DFT results

Within r²SCAN, C substituting for N in HfTiN2 (P-3m1) (12.5% C) is found to have a unit-cell parameter a of 3.101 angstrom, a length of lattice vector c of 5.339 angstrom, an average nearest-neighbor distance at the 6-coordinate dopant site of 2.220 angstrom and a relative change in volume per atom of 1.216 %.

Substitutional Si on the Tl site (Si_Tl) in TlBS3 (P2_1/c) (12.5% Si-doped) was studied in r²SCAN, where its unit-cell parameter a equals 6.774 angstrom, its b-axis lattice constant equals 12.48 angstrom, its length of lattice vector c equals 5.850 angstrom, its average nearest-neighbor distance at the 12-coordinate dopant site equals 3.142 angstrom and its relative change in volume per atom equals 0.450 %.

As measured, AgF (rock salt (B1), Fm-3m) has a density of 7.076 g/cm³. AgF (I4/mmm) was studied in PBEsol, where its unit-cell parameter a equals 3.450 angstrom, its length of lattice vector c equals 4.881 angstrom, its crystallographic density Dx equals 7.252 g cm⁻³, its mean nearest-neighbour (NN) spacing equals 2.440 angstrom and its average distance d_avg from F to the 6 nearest atoms equals 2.440 angstrom.

When Ni2Al3 (P-3m1) is measured, a = 4.036, c = 4.897 Å (D5_13) and the density is 4.9 g/cm³. δ-Ni2Al3 was studied in PBE, where its unit-cell parameter a equals 4.042 angstrom, its length of lattice vector c equals 4.906 angstrom, its crystallographic density Dx equals 4.744 g cm⁻³, its mean nearest-neighbour (NN) spacing equals 2.444 angstrom and its minimum distance between any two atoms equals 2.442 angstrom.

As measured, SrZn2Sb2 (P-3m1) has a = 4.503, c = 7.721 Å (polycrystal). SrZn2Sb2 (P-3m1) was studied in PBEsol, where its unit-cell parameter a equals 4.481 angstrom, its length of lattice vector c equals 7.609 angstrom, its crystallographic density Dx equals 5.797 g cm⁻³, its mean nearest-neighbour (NN) spacing equals 2.810 angstrom and its minimum distance between any two atoms equals 2.687 angstrom.

Within PBE, a 2D slab of Bi2Sb2Se3Te3 is found to have a unit-cell parameter a of 4.245 angstrom, a b-axis lattice constant of 7.324 angstrom and an out-of-plane distance between the outermost atoms of 7.666 angstrom.

Experiment gives GeS (Pnma) a = 10.47, b = 3.64, c = 4.3 Å (295 K, on the paper's own axes) and a density of 4.24 g/cm³ (single crystal, 298 K). Within rev-vdW-DF2, orthorhombic GeS (Pnma) is found to have a unit-cell parameter a of 10.58 angstrom, a b-axis lattice constant of 3.687 angstrom, a length of lattice vector c of 4.287 angstrom, a crystallographic density Dx of 4.158 g cm⁻³, a mean nearest-neighbour (NN) spacing of 2.462 angstrom and a mean layer spacing of 5.290 angstrom.

Within PBEsol, substitutional Si on the As site (Si_As) in Ga4P2AsSb (R3m) (1 of 4 replaced) is found to have a unit-cell parameter a of 3.976 angstrom, a length of lattice vector c of 39.56 angstrom, an average nearest-neighbor distance at the 4-coordinate dopant site of 2.356 angstrom and a relative change in volume per atom of -0.812 %.

Substitutional Li on the Mg site (Li_Mg) (4-fold site) in Mg2AlN2I (I-4m2) (1 of 10 replaced) was studied in r²SCAN, where its unit-cell parameter a equals 3.896 angstrom, its length of lattice vector c equals 11.45 angstrom, its average nearest-neighbor distance at the 4-coordinate dopant site equals 2.082 angstrom and its relative change in volume per atom equals -0.817 %.

Substitutional Bi on the Ge site (Bi_Ge) in ordered Ge0.25Si0.75O2 (Immm) (1 of 4 replaced) was studied in PBEsol, where its unit-cell parameter a equals 5.555 angstrom, its b-axis lattice constant equals 6.024 angstrom, its length of lattice vector c equals 6.149 angstrom, its average nearest-neighbor distance at the 6-coordinate dopant site equals 2.098 angstrom and its relative change in volume per atom equals 4.100 %.

Within r²SCAN, substitutional Sb on the Si site (Sb_Si) (12-fold site) in C49 TiSi2 (25% Sb-doped) is found to have a unit-cell parameter a of 3.626 angstrom, a b-axis lattice constant of 15.05 angstrom, a length of lattice vector c of 3.607 angstrom, an average nearest-neighbor distance at the 12-coordinate dopant site of 3.098 angstrom and a relative change in volume per atom of 15.62 %.

GaAlSb2 (Cm) (under -1.5% of biaxial strain in the (11-20) plane) was studied in PBE, where its unit-cell parameter a equals 7.487 angstrom, its b-axis lattice constant equals 4.433 angstrom and its length of lattice vector c equals 7.114 angstrom.

Within PBE, LuYO3 (P3m1) is found to have a unit-cell parameter a of 3.618 angstrom, a length of lattice vector c of 5.834 angstrom, a crystallographic density Dx of 7.833 g cm⁻³, a mean nearest-neighbour (NN) spacing of 2.246 angstrom and an average distance d_avg from Lu to the 7 nearest atoms of 2.342 angstrom.

TaMo3S5Se3 (Pm) was studied in PBE+D3(BJ), where its unit-cell parameter a equals 5.606 angstrom, its b-axis lattice constant equals 3.237 angstrom, its length of lattice vector c equals 12.24 angstrom and its β (conventional cell) equals 90.52 deg.

In experiments on TaV2 (Fd-3m), a = 7.16 Å (diffraction). Within r²SCAN, C15 TaV2 (Fd-3m) is found to have a unit-cell parameter a of 7.102 angstrom.

Experiment gives Ta2O5 (phase not stated) a density of 8.2 g/cm³ (printed as specific gravity). Within r²SCAN, Ta2O5 (Cmmm) is found to have a unit-cell parameter a of 3.845 angstrom, a b-axis lattice constant of 13.06 angstrom, a length of lattice vector c of 3.865 angstrom, a crystallographic density Dx of 7.564 g cm⁻³, a mean nearest-neighbour (NN) spacing of 1.936 angstrom and a minimum distance between any two atoms of 1.903 angstrom.